DFT results

Crystal; Symmetry; System; Method; Remark; Computed energy gap [eV]; expt.
Al2GaB3N3As3; P-62m; -; PBEsol+D3(BJ); -; 0.4; -
LiNbO3-type ZnGeO3; R3c; (11-20) surface, 5.0 Å film; GGA-PBEsol; -; 1.3; -
cubic tripotassium antimonide; -; (110) surface, 14.5 Å slab; LDA; -; 0.4; K3Sb (cubic, Fm-3m): band gap 1.4 eV (p-type photocathode)
InAlSe3; R32; -; LDA; doubtful: the gap is so narrow that the bands may be crossed or inverted; 0.1; -
GaTeCl; Pnnm; sheet, 1 layer; HSE06@PBE; -; 3.1; -
ordered PtSSe0.5Te0.5; Cm; (010) surface, 3.8 Å slab; LDA; -; 0.4; -
AlGaO3; R-3; (0001) surface, 8.8 Å slab; GGA-PBEsol; -; 3.7; AlGaO3 (alloy, R-3c): band gap 6.45 eV (film, XPS energy-loss onset)
hafnium dioxide (HfO2); -; (100)-cut slab, t ≈ 9 Å, outermost Hf atoms replaced with Ti; HSE; -; 3.1; -
InSc2N3; P3m1; (11-20) surface, 5.2 Å slab; HSE; -; 2.0; -
Ba4SnPb3S8; P1; -; HSEsol; -; 2.0; -
AlCu; Pmmn; (001) surface, 10.3 Å film; r²SCAN; -; 0.0; bulk AlCu (body-centered orthorhombic): band gap 0 eV (metallic, no gap)
α-germanium monotelluride; -; (11-20) surface, 8.3 Å slab; HSE06@PBE; -; 0.9; bulk GeTe (distorted rock salt, R3m): band gap 0.6 eV
HfNi2Si2; I4/mmm; (100) surface, 3.7 Å slab; WC; -; 0.0; -
Si4C3Sn; Pm; -; GGA-PBEsol; -; 0.0; -
SiGe; R-3m; (10-10) surface, 6.9 Å film, hydrogen-capped; HSE06@PBE; -; 2.2; Si0.5Ge0.5 (alloy, amorphous): optical gap 1.45 eV (film, hydrogenated a-Si,Ge:H, about 50 at.% Ge, glow discharge, Tauc plot)
Ge2BiSbTe5; Cm; (010) surface, 9.1 Å film; WC; -; 0.2; -
beta-Ge3N4; P63/m; -; PBE+D3(BJ); -; 2.4; -
ordered Sn0.5Ge0.5Se; P2_1/m; -; vdW-DF-cx; -; 0.6; -
Ba2YNbO6; Fm-3m; -; HSE06@PBE; -; 4.8; band gap 3.8 eV (powder, diffuse reflectance)
LiAg; P63/mmc; (10-10) surface, 12.7 Å film; revPBE; -; 0.0; -
MoSTe; Cm; sheet, 1 layer; PBE0@PBE; -; 2.3; -
ordered Ge0.25Si0.75; P2/m; (100) surface, d_slab = 19.2 Å, hydrogen termination; GGA-PBE; -; 0.7; -
vacancy-ordered double perovskite caesium hexachloroplumbate(IV); Fm-3m; (110) surface, 15.3 Å slab; PW91; -; 1.4; -
zinc metasilicate (ZnSiO3); C2/m; -; GGA-PBE; -; 2.7; -
SnPtSe2S2; -; two-dimensional (2D) nanosheet; PBE0@PBE; -; 2.2; -
Mg2ZnO3; P2_1/m; -; PBE0@PBE; -; 5.7; -
CsInTe3; P2_1/c; (010) surface, 6.6 Å slab; HSE06@PBE; -; 2.4; -
Rh3Te4; C2/m; (001) surface, 11.8 Å film; PW91; -; 0.0; bulk Rh3Te4 (Cr3S4 type, C2/m): band gap 0 eV (metallic, no gap)
Ga2Al3NP4; Cm; (010) surface, 7.4 Å film; HSE06@PBE; -; 2.3; -
anticotunnite disodium sulfide; -; (001) surface, 4.2 Å slab; HSE06@PBE; -; 2.5; -
strontium disilicide (SrSi2); R-3m; (11-20) surface, 3.9 Å slab; PW91; -; 0.0; bulk SrSi2 (P4332): band gap 0.04 eV (polycrystal, electrical transport)
TlSbPBr; R3m; (11-20) surface, 7.9 Å slab; LDA; -; 1.0; -